Computed values

We ran DFT (r2SCAN) on Ga2AlP3 [#8] and found that its calculated minimum direct energy gap is 1.996 eV.
When ordered Mg0.5Zn0.5O [#156] is calculated with PBE+D3(BJ), the calculated minimum direct energy gap is 1.893 eV. As measured, Mg0.5Zn0.5O (alloy, P63mc) has a band gap of 4.5 eV (film).